DFT results

r2SCAN meta-GGA predicts that BeSiSe3 (Cm) has a shear modulus of 29 GPa and a Young's modulus of 71 GPa. phonons alone in r2SCAN, at 300 K gives Zr2Sc3MgN6 (C2/m, No. 12) (spin-orbit: if heavy) a phonon-limited resistivity at 300 K of 16.44 μΩ cm and a mean free path of electrons at 300 K in r2SCAN, with any correction for spin-orbit coupling of 14.1 nm. r2SCAN meta-GGA predicts that YMnFe4 (F-43m) has a density of 6.79 g/cm³, an energy above competing phases of 116 meV/atom, a cohesive energy of 4.25 eV/atom and a states at Fermi level of 1.16 per eV per atom. r2SCAN meta-GGA gives CsAgIn2Te4 (C2/c) a lattice thermal conductivity in its best direction at 300 K by the Boltzmann equation in r2SCAN of 0.41 W/(m K). r2SCAN meta-GGA gives Al4GeC4 (P63mc, No. 186) an energy of formation of -0.05 eV per atom. HSE06, with a shift set by hand gives Al2CaC2 (P-3m1, No. 164) (wavelength: 405, thickness: 400, diameter: 20, bias: 0.8, gap: HSE06, bands: semilocal, shift: 0.2) (remark: with an input set by hand) a computed band gap in the photodiode of 1.79 eV. r2SCAN meta-GGA predicts that Ni7CoSi8 (P-1, No. 2) has an energy of formation of -0.47 eV per atom. vdW-DF3-opt2 gives TaS3 (P-1, No. 2) a density of 6.14 g/cm³, an energy above competing phases of 85 meV/atom and a states at Fermi level of 0.19 per eV per atom. Experimentally, TaS3 (phase not stated) has a density of 5.959 g/cm³ (x-ray). r2SCAN+rVV10 gives K2Cd2W2Te4Br3Cl3 (P-1) a net moment of 0.00 μB per atom. r2SCAN+rVV10 predicts that a (150)-oriented Bi2Sr3O surface (Cmcm, No. 63) has a work function of 3.38 eV. r2SCAN meta-GGA gives Zr6YN8 (Fm-3m, No. 225) a ratio of the second-greatest to the greatest of the three principal plasma energies of 1, a share of sunlight that a flat surface absorbs of 49 %, a transmittance of daylight through a film 200 nm thick of 6 %, a plasmonic quality −ε1/ε2 at 555 nm of 0.00, a reflectance at 555 nm of 11 % and a contrast of the reflectance between polarisations at 555 nm of 0 points. r2SCAN meta-GGA predicts that Ta2B2C (R-3m, No. 166) has a shear modulus of 213 GPa and a Young's modulus of 525 GPa. strained cells' stresses (r2SCAN) gives ScCuOSe (P4/nmm, No. 129) (temperature: 600, bands: hse06, carriers: holes, doping: 21) a longitudinal modulus, as AMSET was given it of 150 GPa. r2SCAN+rVV10 gives PdRb6Ge4Cl24 (C2/m, No. 12) a volume of 28.6 Å³ per atom. Boltzmann equation in r2SCAN+U+rVV10 gives ordered W0.5Mo0.5F3 (R-3, No. 148) (temperature: 300) a mean width of the phonons, as a share of their frequency, at 300 K by the Boltzmann equation in r2SCAN+U of 3.21 % and a share of the lattice thermal conductivity that is tunnelling between modes at 300 K by the Boltzmann equation in r2SCAN+U of 5.84 %. r2SCAN meta-GGA gives Li7B8C8 (P-3m1, No. 164) a net moment of 0.00 μB per atom. r2SCAN, from the optical spectrum predicts that YCa2C6 (I4/mmm, No. 139) has a plasma energy of the free electrons of 3.38 eV. r2SCAN meta-GGA gives Ga3Ti (I4/mmm, No. 139) a density of 6.95 g/cm³, an energy above competing phases of 28 meV/atom, a cohesive energy of 3.67 eV/atom and a states at Fermi level of 0.26 per eV per atom. r2SCAN meta-GGA predicts that Ru4Mg3Th (R-3m, No. 166) has a Fermi velocity of 2.48 10⁵ m/s. HSE06 hybrid DFT gives ZnCuRb2SiAs3 (Pm, No. 6) a computed least direct gap of 0.98 eV and a computed band gap with spin-orbit coupling of 0.94 eV. HSE06 hybrid DFT predicts that Sn3TiO8 (Pc, No. 7) (carriers: electrons) has a least vertical distance from the electrons' band to the next, near its edge, in HSE06, up to 5 eV of 0.64 eV. r2SCAN meta-GGA predicts that GeSb3O6 (P21, No. 4) has a density of 5.43 g/cm³, an energy above competing phases of 87 meV/atom and a cohesive energy of 4.25 eV/atom. optB86b-vdW predicts that Po2Te (P3112, No. 151) has an energy of formation of 0.00 eV per atom. PBE0 gives Ti2ScKO6 (R-3, No. 148) a net moment of 0.00 μB per atom. r2SCAN+rVV10 gives In3ScNa2Te6 (R-3m, No. 166) a shear modulus of 21 GPa and a Young's modulus of 53 GPa. vdW-DF-cx predicts that PtS2 (P2/m) has a volume of 20.2 Å³ per atom. In experiments on PtS2 (P-3m1), the volume is 18.26 Å³/atom (diffraction). r2SCAN meta-GGA gives La2Fe2Si2N (C2/m) a net moment of 0.00 μB per atom. r2SCAN linear response predicts that Ni2CoFe (P4/mmm, No. 123) (transition: Curie) has a mean-field Curie temperature by linear response of 2274 K, a Curie-Weiss temperature by linear response of 2180 K, a magnon bandwidth by linear response of 672 meV and a spin-wave stiffness by linear response of 876 meV Å². r2SCAN meta-GGA gives Al2Ca2GeO7 (P-421m, No. 113) a density of 3.44 g/cm³, an energy above competing phases of 39 meV/atom and a cohesive energy of 5.91 eV/atom. Boltzmann equation in r2SCAN+U gives VHfO3 (R3c, No. 161) (temperature: 300) (remark: without scattering by spins) a mean lattice thermal conductivity in r2SCAN+U at 300 K of 19.1 W/(m K), a lattice thermal conductivity in its worst direction at 300 K by the Boltzmann equation in r2SCAN+U of 17.67 W/(m K) and a ratio of the best direction's lattice thermal conductivity to the worst's at 300 K by the Boltzmann equation in r2SCAN+U of 1.24. r2SCAN+rVV10 predicts that Lu3AsSeS (Imm2, No. 44) has a contrast of the reflectance between polarisations at 633 nm of 7 points and a redness a* less yellowness b* of 38. HSE06 hybrid DFT gives PbSb2Te4 (R-3m, No. 166) a computed band gap of 0.61 eV.